DFT results

1. orthorhombic Ba3In2P4 [Pnnm]: DFT-r2SCAN volume 30.8 Å³/atom
2. cubic Au3In [Pm-3m]: DFT-r2SCAN volume 18.4 Å³/atom [experimental value: Au3In (Pmmn): volume = 17.98 Å³/atom (diffraction)]
3. monoclinic Lu2TiO5 [P21/m]: DFT-PBE volume 13.1 Å³/atom
4. hexagonal CrV3N4 [P-6m2], non-spin-polarized: DFT-PBE volume 8.5 Å³/atom